{"compound": "TaLi5O5", "space_group": "C2/m", "method": "SevenNet-0 (machine-learned potential)", "volume [Å³ per atom]": 10.1}
{"compound": "Tl2CO3", "space_group": "C2/m", "system": "+3% (010) biaxial strain", "method": "AM05", "remark": "doubtful", "hole mass (harmonic mean over directions) [m_e]": 3.485}
{"compound": "HfTiTa2N4", "space_group": "P2/m", "method": "SevenNet-l3i5 (machine-learned potential)", "formation energy [eV per atom]": -1.37}
{"compound": "ScNaF4", "space_group": "R-3m", "system": "+1.6% uniaxial strain along [0001]", "method": "PBEsol", "energy relative to the unstrained cell [meV/atom]": 0.532, "uniaxial stress, positive in tension [GPa]": 1.110}
{"compound": "PtNiCu2Al4", "space_group": "Pmm2", "method": "PBE", "formation energy [eV per atom]": -0.50}
{"compound": "CuFeOS", "space_group": "P4/nmm", "method": "SCAN", "calculated band gap [eV]": 0.00}
{"compound": "Mg2AsCl", "space_group": "R3m", "method": "PET-OMAD-S+D3(BJ) (machine-learned potential)", "remark": "doubtful: it relaxed to a cell whose proportions differ from the given one's by over 8%", "lowest optical phonon at the zone centre (negative if imaginary) [cm⁻¹]": 67.24}
{"compound": "FeTlCs2F6", "space_group": "Fm-3m", "method": "HSE06", "largest spin moment on one atom [μB]": 4.338}
{"compound": "GaInSSe", "system": "2D slab", "method": "PBEsol", "remark": "doubtful", "electron affinity [eV]": 4.44}
{"compound": "GeInSbTe4", "space_group": "I-4m2", "method": "LDA", "remark": "doubtful", "density of states within about 0.2 eV of the Fermi level [states/eV per atom]": 0.331}
{"compound": "Mg2SnPb2S5", "space_group": "R3m", "method": "PET-MAD-S 1.6 (machine-learned potential)", "elastic constant C44 [GPa]": 43.33, "Poisson's ratio (Hill average)": 0.267, "longitudinal speed of sound in a polycrystal [km/s]": 4.441, "transverse speed of sound in a polycrystal [km/s]": 2.504, "elastic Debye temperature [K]": 293.1}
{"compound": "M'-TaYO4", "space_group": "P2/c", "expt.": "TaYO4 (C2/c): optical gap 5.0 eV (single crystal, absorption edge from Tauc plots of polarized transmittance)", "method": "PBE0", "calculated smallest direct gap [eV]": 6.816}
{"compound": "Al3BN4", "space_group": "P-43m", "system": "+3.6% biaxial strain in the (001) plane, other dimensions held", "method": "PBEsol", "static dielectric constant": 11.2}
{"compound": "Zr2CaBaO6", "space_group": "P4/mmm", "method": "LAK", "mean electron effective mass [electron masses]": 0.54}
{"compound": "Pb4C3Ge", "space_group": "P-4m2", "system": "(001) in-plane biaxial strain of +2%, no out-of-plane cell relaxation", "method": "PBEsol", "calculated band gap [eV]": 0.00}
{"compound": "CoAl3", "space_group": "P4/mmm", "system": "+0.8% biaxial strain in the (001) plane", "method": "PBEsol", "density of states within about 0.2 eV of the Fermi level [states/eV per atom]": 0.479, "mean Fermi velocity [10⁵ m/s]": 5.484, "energy relative to the unstrained cell [meV/atom]": 1.267, "mean in-plane stress, positive in tension [GPa]": 1.701}
{"compound": "Ga3PAs2", "space_group": "P3m1", "system": "P3m1 order with 33% unlike pairs", "method": "PET-MAD-S 1.6+D3(BJ) (machine-learned potential)", "volume [Å³ per atom]": 21.6}
{"compound": "Mo3TiSe4Te4", "system": "2D slab", "method": "PBE+SOC", "remark": "doubtful", "work function [eV]": 5.24}
{"compound": "CoPtSi4", "space_group": "R-3m", "method": "PBE", "density of states within about 0.2 eV of the Fermi level [states/eV per atom]": 0.197}
{"compound": "NbCrPbBaO6", "space_group": "F-43m", "method": "PBE+U", "largest spin moment on one atom [μB]": 2.635}
{"compound": "Cu2CsBr3", "space_group": "Cmcm", "system": "+1% strain applied along the [010] axis", "method": "GLLB-SC", "hole mass (harmonic mean over directions) [m_e]": 1.640}
{"compound": "ZrN", "space_group": "P63/mmc", "system": "lattice fixed to that of TaN", "expt.": "unstrained ZrN (Fm-3m): Poisson's ratio 0.25, Debye temperature 515 K (calorimetric, heat capacity)", "method": "PET-OMAD-S (machine-learned potential)", "elastic constant C44 [GPa]": 147.1, "Poisson's ratio (Hill average)": 0.319, "longitudinal speed of sound in a polycrystal [km/s]": 8.479, "transverse speed of sound in a polycrystal [km/s]": 4.370, "elastic Debye temperature [K]": 662.4}
{"compound": "Co6BaAs4", "space_group": "P-6m2", "method": "PBE", "net magnetic moment [μB per atom]": 0.01}
{"compound": "Bi3Ba5", "space_group": "P63/mcm", "system": "+2% [1-100] uniaxial strain, lateral dimensions fixed", "method": "PET-OMat-S (machine-learned potential)", "energy relative to the unstrained cell [meV/atom]": 2.774, "uniaxial stress, positive in tension [GPa]": 0.932}